Relaxed structures from a DFT study of Ba on Si's site in SiO2 (P3221)

They can include metastable forms and reference structures, such as a clean host or a free molecule. Learned potentials proposed many of the starting structures, and made any amorphous part.

A periodic cell (BaO48Si23, net moment 2 μB), relaxed in HSE06 with forces of up to 0.17 eV/Å left:
72
Lattice="-4.9196 -8.521 0 -9.8392 0 0 0 0 -10.8317" pbc="T T T"
Si -10.935 -1.99 -10.814
Si -13.425 -6.282 -10.744
O -4.71 -1.892 -10.251
O -11.964 -6.167 -10.101
O -7.099 -5.919 -10.071
O -9.536 -1.81 -10.019
O -9.508 -6.941 -9.846
O -7.148 -2.766 -9.78
O -2.198 -2.497 -9.763
O -4.638 -6.606 -9.551
Si -10.922 -6.854 -9.051
Si -8.585 -2.729 -9.073
Si -3.628 -2.183 -9.102
Si -6.068 -6.236 -8.893
O -9.243 -4.172 -8.733
O -11.485 -8.293 -8.586
O -3.997 -3.462 -8.206
O -3.514 -0.869 -8.175
O -6.475 -7.597 -8.11
O -6.004 -5.047 -7.805
O -10.761 -5.913 -7.75
O -8.575 -2.178 -7.563
Si -9.954 -4.601 -7.323
Ba -13.667 -8.464 -7.23
Si -7.488 -8.513 -7.242
Si -5.087 -3.905 -7.102
O -13.309 -6.249 -6.922
O -5.963 -2.631 -6.691
O -10.924 -3.5 -6.625
O -1.55 -0.929 -6.403
O -8.393 -7.616 -6.291
O -8.875 -5.015 -6.197
O -6.617 -0.232 -5.86
O -4.404 -4.336 -5.679
Si -10.996 -2.27 -5.58
Si -3.681 -5.762 -5.411
Si -6.07 -1.674 -5.392
Si -8.569 -6.335 -5.33
O -9.582 -1.89 -4.894
O -4.69 -6.786 -4.63
O -7.194 -6.036 -4.564
O -4.634 -1.589 -4.646
O -12.172 -5.703 -4.549
O -2.211 -2.546 -4.411
O -9.729 -6.673 -4.279
O -7.086 -2.349 -4.307
Si -5.981 -6.578 -3.671
Si -8.559 -2.248 -3.686
Si -3.573 -2.204 -3.617
Si -11.129 -6.412 -3.545
O -6.347 -7.998 -3.013
O -9.007 -3.647 -3.014
O -11.679 -7.789 -2.917
O -4.025 -3.573 -2.91
O -8.603 -1.087 -2.556
O -5.696 -5.527 -2.499
O -3.335 -1.126 -2.438
O -10.902 -5.376 -2.333
Si -7.313 -8.505 -1.82
Si -4.926 -4.306 -1.806
Si -9.904 -4.24 -1.806
Si -7.643 -0.03 -1.8
O -8.187 -7.284 -1.246
O -6.011 -3.28 -1.218
O -10.785 -3.054 -1.172
O -13.469 -7.485 -0.996
O -8.96 -4.867 -0.666
O -6.702 -0.804 -0.741
O -3.996 -4.892 -0.62
O -1.518 -0.566 -0.594
Si -6.156 -2.16 -0.067
Si -8.466 -6.261 -0.026

A periodic cell (BaO48Si23, charge -2), relaxed in HSE06 with forces of up to 0.16 eV/Å left:
72
Lattice="-4.9196 -8.521 0 -9.8392 0 0 0 0 -10.8317" pbc="T T T"
Si -8.426 -6.281 -10.821
Si -13.325 -6.181 -10.761
Si -10.938 -2.068 -10.816
Si -6.153 -2.045 -10.81
O -11.857 -5.921 -10.199
O -4.7 -1.766 -10.189
O -7.016 -5.966 -10.089
O -9.51 -1.95 -10.079
O -9.475 -6.972 -9.856
O -7.119 -2.653 -9.659
O -2.216 -2.461 -9.734
O -4.547 -6.532 -9.593
Si -8.622 -2.978 -9.167
Si -10.917 -6.753 -9.101
O -9.186 -4.481 -9.108
Si -3.631 -2.118 -9.046
O -11.537 -8.165 -8.863
Si -5.967 -6.248 -8.887
O -6.381 -7.639 -8.166
O -4.05 -3.392 -8.179
O -3.46 -0.833 -8.102
O -6.02 -5.004 -7.854
O -10.729 -5.787 -7.803
O -8.945 -2.794 -7.598
Si -9.787 -4.451 -7.456
Ba -8.352 -0.273 -7.362
Si -2.41 -0.013 -7.221
Si -5.119 -3.896 -7.067
O -3.911 -6.54 -6.864
O -6.026 -2.646 -6.602
O -10.936 -3.658 -6.506
O -8.719 -5.073 -6.37
O -1.429 -1.026 -6.445
O -8.147 -7.649 -6.19
O -4.372 -4.357 -5.703
Si -10.915 -2.355 -5.577
O -6.704 -0.302 -5.551
Si -3.758 -5.868 -5.478
Si -8.473 -6.296 -5.386
Si -6.077 -1.69 -5.255
O -9.485 -1.963 -4.909
O -12.138 -5.828 -4.77
O -4.563 -1.628 -4.649
O -7.179 -5.913 -4.505
O -9.668 -6.641 -4.374
O -2.128 -2.535 -4.361
O -4.643 -6.617 -4.316
O -6.984 -2.51 -4.142
Si -11.112 -6.431 -3.709
Si -8.488 -2.234 -3.662
Si -3.527 -2.252 -3.614
Si -6.025 -6.475 -3.546
O -6.401 -7.947 -2.999
O -11.558 -7.752 -2.895
O -9.008 -3.57 -2.938
O -4.09 -3.597 -2.928
O -8.562 -0.995 -2.61
O -10.937 -5.315 -2.541
O -3.296 -1.196 -2.404
O -5.874 -5.459 -2.307
Si -12.516 -8.475 -1.83
Si -9.934 -4.291 -1.846
Si -4.974 -4.25 -1.754
Si -2.377 -0.025 -1.802
O -8.168 -7.374 -1.172
O -10.865 -3.189 -1.125
O -5.984 -3.188 -1.107
O -13.392 -7.379 -1.032
O -8.931 -4.983 -0.809
O -6.714 -0.767 -0.757
O -3.969 -4.807 -0.629
O -1.433 -0.641 -0.641

A periodic cell (BaO48Si23, charge -1, net moment 1 μB), relaxed in HSE06 with forces of up to 0.19 eV/Å left:
72
Lattice="-4.9196 -8.521 0 -9.8392 0 0 0 0 -10.8317" pbc="T T T"
Si -10.899 -1.994 -10.792
Si -13.388 -6.273 -10.742
O -4.732 -1.901 -10.201
O -11.943 -6.08 -10.075
O -7.058 -5.943 -10.045
O -9.522 -1.786 -9.962
O -9.506 -6.911 -9.892
O -2.209 -2.452 -9.773
O -7.164 -2.747 -9.735
O -4.614 -6.654 -9.591
O -9.404 -4.33 -9.097
Si -8.647 -2.902 -9.137
Si -3.625 -2.174 -9.069
Si -10.841 -6.625 -9.013
Si -6.006 -6.266 -8.873
O -11.411 -8.139 -8.608
O -3.96 -3.449 -8.167
O -3.511 -0.844 -8.167
O -6.429 -7.628 -8.101
O -5.962 -5.045 -7.83
O -10.63 -5.786 -7.685
O -8.789 -2.755 -7.543
Si -9.764 -4.35 -7.399
Si -7.468 -8.508 -7.226
Ba -8.706 -0.178 -7.191
Si -5.052 -3.928 -7.065
O -13.341 -6.363 -6.959
O -5.942 -2.653 -6.669
O -10.955 -3.538 -6.559
O -1.573 -0.949 -6.37
O -8.363 -7.583 -6.302
O -8.74 -4.96 -6.273
O -4.39 -4.381 -5.654
O -6.702 -0.307 -5.747
Si -10.999 -2.294 -5.551
Si -3.647 -5.836 -5.506
Si -8.523 -6.266 -5.382
Si -6.087 -1.688 -5.354
O -9.561 -1.879 -4.907
O -4.645 -6.801 -4.59
O -7.148 -6.013 -4.587
O -12.163 -5.744 -4.577
O -4.623 -1.607 -4.626
O -9.676 -6.591 -4.313
O -7.048 -2.483 -4.273
O -2.182 -2.539 -4.343
Si -5.952 -6.58 -3.688
Si -8.524 -2.248 -3.71
Si -11.097 -6.41 -3.592
Si -3.574 -2.222 -3.596
O -6.367 -8.005 -3.052
O -9.049 -3.615 -3.039
O -11.55 -7.796 -2.89
O -4.046 -3.582 -2.885
O -8.534 -1.063 -2.594
O -5.71 -5.559 -2.466
O -10.902 -5.371 -2.359
O -3.33 -1.157 -2.399
Si -9.88 -4.263 -1.826
Si -4.94 -4.328 -1.793
Si -7.572 -0.02 -1.821
Si -2.361 -0.01 -1.833
O -8.14 -7.335 -1.208
O -6.02 -3.307 -1.174
O -10.73 -3.115 -1.09
O -13.375 -7.453 -1.018
O -8.833 -4.909 -0.795
O -6.696 -0.824 -0.722
O -3.995 -4.89 -0.607
O -1.43 -0.593 -0.649
Si -8.41 -6.261 -0.032
Si -6.164 -2.178 -0.035

A periodic cell (BaO48Si23, charge +4), relaxed in HSE06 with forces of up to 0.21 eV/Å left:
72
Lattice="-4.9196 -8.521 0 -9.8392 0 0 0 0 -10.8317" pbc="T T T"
Si -3.999 -6.433 -10.662
Si -10.649 -1.94 -10.555
O -9.988 -6.525 -10.474
O -4.468 -1.941 -10.507
O -7.516 -5.846 -9.986
O -6.891 -2.817 -10.027
O -12.539 -6.04 -9.724
O -9.279 -1.596 -9.685
O -5.106 -7.001 -9.6
Si -11.009 -5.891 -9.491
O -2.013 -2.023 -9.474
Si -3.608 -2.02 -9.154
Si -8.022 -2.401 -9.023
Si -6.426 -6.282 -8.934
O -3.929 -3.334 -8.277
O -10.573 -5.23 -8.154
O -3.974 -0.731 -8.229
O -5.922 -5.053 -8.059
O -8.574 -3.594 -8.127
O -7.105 -0.016 -8.148
O -7.019 -7.424 -7.942
O -7.372 -1.399 -7.797
Ba -9.725 -0.162 -7.423
Si -4.749 -4.282 -7.301
Si -8.07 -8.401 -7.158
Si -9.733 -4.204 -7.191
O -11.537 -7.947 -7.032
O -10.748 -3.046 -6.727
O -3.728 -5.324 -6.611
O -2.159 -0.842 -6.288
O -9.006 -7.55 -6.193
O -12.62 -7.812 -6.101
O -5.538 -3.417 -6.149
O -9.074 -4.945 -5.956
Si -1.458 -2.102 -5.536
Si -13.098 -6.311 -5.439
Si -8.649 -6.31 -5.204
O -7.059 -6.3 -4.942
Si -6.036 -2.576 -4.949
O -9.959 -1.489 -4.834
O -4.535 -6.853 -4.623
O -11.873 -5.729 -4.623
O -2.485 -2.793 -4.562
O -7.549 -2.42 -4.645
O -4.937 -1.924 -4.049
Si -5.947 -6.652 -3.826
O -9.472 -6.462 -3.84
Si -8.87 -1.999 -3.735
Si -10.999 -6.263 -3.359
Si -3.522 -2.489 -3.375
O -6.316 -7.997 -3.036
O -9.489 -3.273 -3.007
O -11.576 -7.659 -2.85
O -5.875 -5.427 -2.794
O -3.783 -3.917 -2.713
O -8.467 -0.929 -2.643
O -3.044 -1.384 -2.351
O -11.07 -5.177 -2.169
Si -5.051 -4.426 -1.857
Si -12.454 -8.463 -1.784
Si -2.16 -0.162 -1.798
Si -9.886 -4.176 -1.746
O -5.943 -3.117 -1.563
O -8.597 -5.046 -1.324
O -8.047 -7.657 -1.022
O -13.419 -7.489 -0.93
O -1.066 -0.758 -0.764
O -6.582 -0.709 -0.737
O -4.585 -5.092 -0.467
O -10.418 -3.379 -0.424
Si -8.492 -6.294 -0.337
Si -5.94 -2.112 -0.307

A periodic cell (BaO48Si23, charge -1, net moment 1 μB), relaxed in HSE06 with forces of up to 0.19 eV/Å left:
72
Lattice="-4.9196 -8.521 0 -9.8392 0 0 0 0 -10.8317" pbc="T T T"
Si -13.408 -6.231 -10.766
Si -10.944 -2.002 -10.813
O -11.927 -6.02 -10.209
O -4.767 -1.834 -10.207
O -7.114 -5.956 -10.009
O -9.57 -1.843 -9.992
O -9.526 -6.985 -9.913
O -7.193 -2.798 -9.785
O -2.26 -2.489 -9.815
O -4.619 -6.508 -9.56
Si -10.993 -6.93 -9.198
Si -8.621 -2.773 -9.056
Si -3.643 -2.094 -9.098
O -11.632 -8.322 -8.933
Si -6.024 -6.172 -8.849
O -9.306 -4.218 -8.772
O -3.422 -0.738 -8.258
O -3.992 -3.313 -8.12
O -6.38 -7.499 -7.988
O -10.806 -6.034 -7.831
O -6.001 -4.912 -7.836
O -8.608 -2.259 -7.539
Si -9.998 -4.736 -7.382
Ba -13.399 -8.513 -7.243
Si -7.375 -8.517 -7.228
Si -5.114 -3.791 -7.059
O -3.6 -6.226 -6.946
O -10.917 -3.635 -6.609
O -5.977 -2.532 -6.598
O -1.461 -1.043 -6.511
O -8.868 -5.175 -6.312
O -8.271 -7.749 -6.158
O -4.409 -4.304 -5.674
Si -10.946 -2.351 -5.623
O -6.743 -0.213 -5.526
Si -3.707 -5.746 -5.425
Si -8.551 -6.399 -5.327
Si -6.115 -1.607 -5.245
O -9.547 -2.003 -4.902
O -4.696 -6.719 -4.572
O -12.16 -5.724 -4.617
O -4.629 -1.552 -4.575
O -7.214 -5.987 -4.54
O -2.204 -2.543 -4.465
O -9.722 -6.69 -4.279
O -7.034 -2.484 -4.191
Si -8.529 -2.277 -3.669
Si -6.001 -6.532 -3.648
Si -11.142 -6.423 -3.581
Si -3.542 -2.212 -3.624
O -6.345 -7.977 -3.031
O -8.984 -3.65 -2.958
O -11.681 -7.742 -2.85
O -4.026 -3.583 -2.935
O -8.638 -1.048 -2.608
O -5.753 -5.491 -2.46
O -10.918 -5.342 -2.4
O -3.25 -1.178 -2.411
Si -7.268 -8.513 -1.821
Si -9.911 -4.261 -1.796
Si -4.941 -4.269 -1.812
Si -7.691 -0.01 -1.806
O -8.136 -7.29 -1.252
O -5.995 -3.239 -1.192
O -10.789 -3.075 -1.159
O -13.509 -7.464 -0.989
O -6.764 -0.829 -0.785
O -8.962 -4.906 -0.672
O -3.994 -4.853 -0.653
O -1.461 -0.561 -0.6
Si -8.451 -6.287 -0.019
Si -6.202 -2.126 -0.036

A periodic cell (BaO48Si23, charge +3, net moment 1 μB), relaxed in DD-RSH-CAM with forces of up to 0.24 eV/Å left:
72
Lattice="-4.9196 -8.521 0 -9.8392 0 0 0 0 -10.8317" pbc="T T T"
Si -1.154 -1.958 -10.648
O -7.306 -5.905 -10.095
O -12.265 -5.727 -10.149
O -7.333 -2.785 -10.104
O -4.887 -1.951 -10.009
O -9.791 -6.596 -9.931
O -2.349 -2.547 -9.786
O -4.834 -6.504 -9.725
O -9.699 -1.786 -9.661
Si -11.145 -6.314 -9.208
Si -8.542 -2.787 -9.125
Si -6.263 -6.271 -9.007
Si -3.707 -2.292 -8.996
O -11.802 -7.808 -8.826
O -9.221 -4.096 -8.58
O -6.656 -7.634 -8.224
O -4.026 -3.58 -8.105
O -6.155 -0.046 -8.055
O -3.505 -1.049 -8.028
O -6.075 -5.145 -7.902
O -11.043 -5.591 -7.799
Ba -14.049 -8.419 -7.689
O -7.917 -2.186 -7.712
Si -10.018 -4.501 -7.237
Si -2.663 -0.003 -7.221
Si -4.857 -4.489 -7.114
O -10.754 -3.236 -6.596
O -3.965 -5.703 -6.507
O -8.539 -7.622 -6.358
O -1.548 -0.76 -6.309
O -9.02 -5.09 -6.166
O -5.413 -3.667 -5.866
O -12.798 -7.922 -5.482
Si -10.896 -2.079 -5.51
Si -8.581 -6.384 -5.354
Si -13.293 -6.373 -5.144
O -9.467 -1.71 -4.894
O -7.104 -6.216 -4.788
Si -5.542 -2.698 -4.655
O -4.513 -1.471 -4.665
O -11.995 -5.71 -4.566
O -2.097 -2.451 -4.348
O -9.587 -6.629 -4.151
O -7.002 -2.406 -4.226
O -4.636 -6.609 -4.134
Si -8.476 -2.077 -3.673
Si -6.129 -6.503 -3.578
Si -3.427 -2.027 -3.616
Si -10.967 -6.277 -3.451
O -4.495 -3.378 -3.349
O -9.024 -3.392 -2.989
O -6.485 -7.836 -2.794
O -11.508 -7.575 -2.727
O -6.161 -5.225 -2.619
O -8.394 -0.894 -2.62
O -10.892 -5.091 -2.408
O -3.229 -1.229 -2.288
Si -5.181 -4.172 -1.986
Si -9.857 -4.053 -1.813
Si -12.453 -8.394 -1.749
Si -7.356 -8.499 -1.634
O -5.928 -2.958 -1.356
O -8.39 -7.433 -1.085
O -13.441 -7.4 -0.979
O -4.185 -4.857 -0.971
O -10.632 -2.944 -0.991
O -8.892 -4.844 -0.839
O -6.671 -0.635 -0.634
O -1.54 -0.537 -0.435
Si -8.616 -6.208 -0.099
Si -3.777 -6.119 -0.068
Si -6.179 -2.04 -0.088

A periodic cell (BaO48Si23, charge +1, net moment 1 μB), relaxed in DD-RSH-CAM with forces of up to 0.12 eV/Å left:
72
Lattice="-4.9196 -8.521 0 -9.8392 0 0 0 0 -10.8317" pbc="T T T"
Si -13.564 -6.488 -10.718
Si -8.689 -6.442 -10.711
O -9.516 -2.032 -10.251
O -4.664 -1.985 -10.298
O -7.089 -2.984 -10.039
O -12.286 -6.117 -9.857
O -7.421 -6.119 -9.796
O -9.858 -7.008 -9.729
O -4.896 -6.891 -9.706
O -2.175 -2.391 -9.72
Si -8.243 -2.174 -9.293
Si -3.633 -2.24 -9.123
Si -6.188 -6.476 -8.883
Si -11.047 -6.285 -8.909
O -7.728 -0.781 -8.876
O -10.435 -4.882 -8.487
O -4.06 -3.544 -8.312
O -3.581 -1.034 -8.068
O -6.512 -7.803 -8.027
O -8.765 -2.981 -7.957
O -5.878 -5.311 -7.832
O -11.565 -6.953 -7.426
Si -9.722 -4.088 -7.319
Si -5.042 -4.106 -7.207
Si -2.687 -0.089 -7.178
O -12.817 -6.405 -7.062
Ba -8.983 -0.25 -7.004
O -5.976 -2.957 -6.601
O -10.872 -3.344 -6.486
O -8.568 -7.609 -6.428
O -8.942 -5.043 -6.304
O -1.74 -0.898 -6.148
O -4.202 -4.592 -5.92
O -6.657 -0.637 -5.638
Si -8.577 -6.343 -5.456
Si -3.462 -5.927 -5.522
Si -11.055 -2.217 -5.394
Si -6.075 -2.135 -5.245
O -7.106 -6.168 -4.861
O -4.611 -6.884 -4.847
O -9.606 -1.902 -4.768
O -12.05 -5.887 -4.599
O -4.684 -1.984 -4.525
O -9.615 -6.654 -4.293
O -7.203 -2.666 -4.266
O -2.183 -2.604 -4.242
Si -5.94 -6.633 -3.883
Si -11.014 -6.518 -3.551
Si -8.607 -2.353 -3.569
Si -3.538 -2.322 -3.47
O -11.561 -7.889 -2.959
O -6.446 -7.888 -3.024
O -5.6 -5.492 -2.849
O -9.102 -3.663 -2.827
O -3.787 -3.698 -2.746
O -8.485 -1.119 -2.582
O -3.39 -1.083 -2.491
O -10.896 -5.496 -2.357
Si -4.875 -4.46 -1.889
Si -7.342 -8.519 -1.831
Si -7.492 -0.12 -1.821
Si -10.005 -4.366 -1.7
O -5.891 -3.369 -1.371
O -10.988 -3.28 -1.099
O -13.267 -7.614 -0.965
O -8.249 -7.461 -1.037
O -6.536 -0.95 -0.875
O -1.473 -0.719 -0.777
O -4.194 -5.185 -0.66
O -9.133 -5.074 -0.568
Si -6.043 -2.301 -0.201
Si -10.958 -2.093 -0.042

A periodic cell (BaO48Si23, net moment 2 μB), relaxed in DD-RSH-CAM with forces of up to 0.18 eV/Å left:
72
Lattice="-4.9196 -8.521 0 -9.8392 0 0 0 0 -10.8317" pbc="T T T"
Si -3.614 -6.25 -10.755
Si -10.955 -2.059 -10.777
O -12.014 -6.002 -10.154
O -4.82 -1.822 -10.123
O -7.177 -5.951 -9.951
O -7.221 -2.806 -9.961
O -9.608 -6.913 -9.935
O -9.625 -1.909 -9.877
O -2.316 -2.462 -9.833
O -4.687 -6.55 -9.581
Si -11.038 -6.875 -9.186
Si -8.567 -2.875 -9.166
Si -3.66 -2.083 -9.076
O -11.655 -8.255 -8.885
Si -6.061 -6.164 -8.851
O -9.265 -4.222 -8.716
O -3.409 -0.747 -8.239
O -3.966 -3.289 -8.09
O -6.433 -7.466 -7.976
O -5.946 -4.912 -7.866
O -10.806 -5.987 -7.848
O -8.276 -2.419 -7.618
Ba -13.657 -8.424 -7.516
Si -9.976 -4.751 -7.357
Si -7.392 -8.508 -7.221
Si -5.042 -3.852 -7.062
O -13.344 -6.232 -6.863
O -10.781 -3.56 -6.627
O -5.918 -2.585 -6.598
O -1.448 -1.023 -6.543
O -8.876 -5.233 -6.306
O -8.28 -7.777 -6.14
O -4.452 -4.3 -5.638
Si -10.943 -2.31 -5.641
O -6.718 -0.352 -5.622
Si -3.732 -5.739 -5.428
Si -8.608 -6.448 -5.313
Si -6.059 -1.813 -5.226
O -9.574 -1.954 -4.89
O -4.789 -6.67 -4.619
O -12.269 -5.677 -4.493
O -2.228 -2.51 -4.544
O -4.67 -1.626 -4.5
O -9.868 -6.72 -4.392
O -7.342 -6.077 -4.44
O -7.126 -2.417 -4.22
Si -6.025 -6.474 -3.643
Si -11.192 -6.389 -3.572
Si -8.603 -2.237 -3.644
Si -3.48 -2.198 -3.607
O -6.245 -7.854 -2.881
O -11.742 -7.73 -2.907
O -9.047 -3.584 -2.937
O -3.879 -3.533 -2.854
O -5.75 -5.319 -2.597
O -8.615 -1.032 -2.594
O -3.147 -1.093 -2.509
O -10.83 -5.387 -2.388
Si -12.595 -8.512 -1.809
Si -7.192 -8.503 -1.785
Si -9.879 -4.288 -1.772
Si -4.887 -4.232 -1.843
O -5.869 -3.143 -1.25
O -8.095 -7.372 -1.133
O -13.464 -7.48 -0.955
O -10.747 -3.173 -1.047
O -6.724 -0.798 -0.821
O -8.891 -4.944 -0.715
O -4.075 -4.925 -0.67
O -1.406 -0.656 -0.627
Si -6.16 -2.089 -0.097
Si -8.466 -6.31 0.001

A periodic cell (BaO48Si23, charge -1, net moment 1 μB), relaxed in DD-RSH-CAM with forces of up to 0.13 eV/Å left:
72
Lattice="-4.9196 -8.521 0 -9.8392 0 0 0 0 -10.8317" pbc="T T T"
Si -13.438 -6.265 -10.785
Si -8.428 -6.314 -10.812
Si -10.992 -2.079 -10.81
O -11.979 -6.019 -10.225
O -4.847 -1.793 -10.086
O -9.58 -6.931 -9.94
O -7.158 -5.974 -9.902
O -7.258 -2.771 -9.891
O -2.364 -2.471 -9.873
O -9.673 -1.913 -9.915
O -4.658 -6.505 -9.6
Si -11.032 -6.897 -9.236
Si -8.634 -2.84 -9.145
Si -3.665 -2.045 -9.061
O -11.652 -8.281 -8.976
Si -6.002 -6.156 -8.814
O -9.285 -4.224 -8.715
O -3.327 -0.694 -8.28
O -3.971 -3.211 -8.037
O -6.342 -7.456 -7.927
O -10.839 -6.006 -7.89
O -5.922 -4.876 -7.862
O -8.491 -2.398 -7.581
Si -10.005 -4.785 -7.369
Ba -13.376 -8.459 -7.256
Si -7.307 -8.514 -7.219
Si -5.076 -3.78 -7.023
O -3.573 -6.168 -6.903
O -10.82 -3.632 -6.593
O -5.99 -2.56 -6.581
O -1.409 -1.075 -6.557
O -8.884 -5.302 -6.36
O -8.196 -7.808 -6.121
O -4.439 -4.258 -5.623
Si -10.939 -2.354 -5.63
O -6.803 -0.302 -5.518
Si -3.739 -5.705 -5.446
Si -8.59 -6.478 -5.33
Si -6.15 -1.665 -5.236
O -9.572 -2.03 -4.875
O -4.789 -6.631 -4.615
O -7.336 -6.04 -4.465
O -12.252 -5.703 -4.535
O -2.251 -2.503 -4.55
O -4.693 -1.589 -4.545
O -9.836 -6.737 -4.397
O -7.078 -2.527 -4.206
Si -6.032 -6.451 -3.655
Si -8.538 -2.264 -3.663
Si -3.538 -2.173 -3.656
Si -11.178 -6.414 -3.605
O -6.274 -7.851 -2.935
O -8.994 -3.575 -2.885
O -3.947 -3.494 -2.87
O -11.698 -7.697 -2.829
O -5.776 -5.332 -2.566
O -8.594 -1.022 -2.646
O -10.806 -5.367 -2.452
O -3.182 -1.08 -2.537
Si -7.204 -8.505 -1.825
Si -9.863 -4.302 -1.778
Si -4.901 -4.23 -1.84
Si -7.676 -0.004 -1.819
O -8.056 -7.361 -1.129
O -10.77 -3.215 -1.05
O -5.882 -3.202 -1.146
O -13.489 -7.519 -0.956
O -6.747 -0.841 -0.832
O -8.89 -4.963 -0.701
O -4.018 -4.941 -0.729
O -1.416 -0.685 -0.684
Si -6.188 -2.094 -0.047

A periodic cell (BaO48Si23, charge -2), relaxed in DD-RSH-CAM with forces of up to 0.14 eV/Å left:
72
Lattice="-4.9196 -8.521 0 -9.8392 0 0 0 0 -10.8317" pbc="T T T"
Si -8.417 -6.315 -10.803
Si -13.344 -6.213 -10.769
Si -10.957 -2.118 -10.814
Si -6.165 -2.048 -10.811
O -11.913 -5.917 -10.178
O -4.777 -1.738 -10.106
O -7.059 -5.998 -10.011
O -9.592 -1.966 -10.002
O -9.531 -6.913 -9.881
O -2.303 -2.44 -9.813
O -7.192 -2.632 -9.725
O -4.584 -6.54 -9.631
Si -8.646 -2.972 -9.163
Si -10.944 -6.707 -9.108
O -9.214 -4.452 -9.119
Si -3.645 -2.059 -9.044
O -11.543 -8.106 -8.854
Si -5.956 -6.242 -8.874
O -3.374 -0.77 -8.159
O -6.337 -7.585 -8.082
O -4.032 -3.286 -8.126
O -5.924 -4.977 -7.896
O -10.737 -5.743 -7.838
O -8.888 -2.837 -7.594
Si -9.762 -4.457 -7.47
Ba -8.342 -0.283 -7.365
Si -2.364 -0.004 -7.211
Si -5.085 -3.873 -7.07
O -3.847 -6.549 -6.841
O -6.017 -2.684 -6.564
O -10.855 -3.657 -6.488
O -1.417 -1.059 -6.478
O -8.706 -5.153 -6.441
O -8.103 -7.686 -6.162
O -4.351 -4.371 -5.737
Si -10.915 -2.359 -5.585
Si -3.776 -5.867 -5.472
O -6.735 -0.373 -5.528
Si -8.505 -6.334 -5.418
Si -6.11 -1.743 -5.236
O -9.534 -1.978 -4.853
O -12.218 -5.838 -4.681
O -4.629 -1.676 -4.603
O -9.751 -6.654 -4.49
O -7.287 -5.938 -4.467
O -4.752 -6.573 -4.388
O -2.183 -2.523 -4.44
O -7.039 -2.545 -4.162
Si -11.114 -6.416 -3.711
Si -6.078 -6.422 -3.562
Si -8.503 -2.216 -3.648
Si -3.526 -2.236 -3.63
O -6.387 -7.856 -2.934
O -11.541 -7.7 -2.861
O -4.044 -3.544 -2.878
O -8.996 -3.491 -2.844
O -8.506 -0.95 -2.657
O -10.834 -5.301 -2.592
O -3.241 -1.147 -2.487
O -5.877 -5.36 -2.396
Si -12.481 -8.472 -1.837
Si -9.88 -4.314 -1.82
Si -4.948 -4.237 -1.768
Si -2.336 -0.034 -1.802
O -8.113 -7.456 -1.067
O -5.907 -3.197 -1.054
O -13.344 -7.423 -0.999
O -10.818 -3.292 -1.034
O -8.876 -5.052 -0.84
O -6.701 -0.808 -0.804
O -3.985 -4.891 -0.69
O -1.391 -0.741 -0.726
